## Ca2LaFeO6 in Fm-3m
DFT-PBEsol results
remark: not the ground state
net moment: 0.30 μB/atom

## PtPd₂Mg in P4/mmm
DFT-r2SCAN results
density: 11.80 g/cm³
mean distance to the nearest neighbour: 2.775 Å
lattice constant a: 3.949 Å
lattice constant c: 3.898 Å
mean distance from the Mg site to its 12 nearest neighbours: 2.781 Å

## B19 TiPd in Pmma
optB88-vdW results
volume: 15.6 Å³/atom
lab value: TiPd (Pm-3m): volume = 16.08 Å³/atom (diffraction)

## SrNiGeZn2 in Cmcm
DFT-PBEsol results
volume: 18.3 Å³/atom

## Nb₅Pd in Cmmm
DFT-PBEsol results
theoretical band gap: 0.00 eV

## AgLaCuGa2 in I-4m2
DFT-r2SCAN results
resistivity times mean free path, ρλ (along c): 9.277 10⁻¹⁶ Ω m²

## MgGaAlSeSTe₂ in P1, (010)-plane biaxial strain: +1.5%, cell clamped out of plane
DFT-PBEsol results
static permittivity: 10.1

## Ca₂RhAgGa in Imm2, lattice fixed to that of Ca₂RhCuGa
DFT-r2SCAN results
remark: without LO-TO splitting
top optical phonon: 268 cm-1

## CaMg₂Te₃ in Immm
DFT-PBEsol results
theoretical smallest direct gap: 1.695 eV

## orthorhombic-I HfO2 in Pbca
DFT-PBEsol results
volume: 10.9 Å³/atom
lab value: volume = 11.04 Å³/atom (diffraction)

## Nb₂TiMo₄ in R3m
DFT-HSE06 results
remark: doubtful: it includes the strain energy of another functional's geometry
energy of formation: -0.08 eV/atom

## CuBi₂CrO₆ in C2/m
DFT-HSE06 results
net moment: 0.30 μB/atom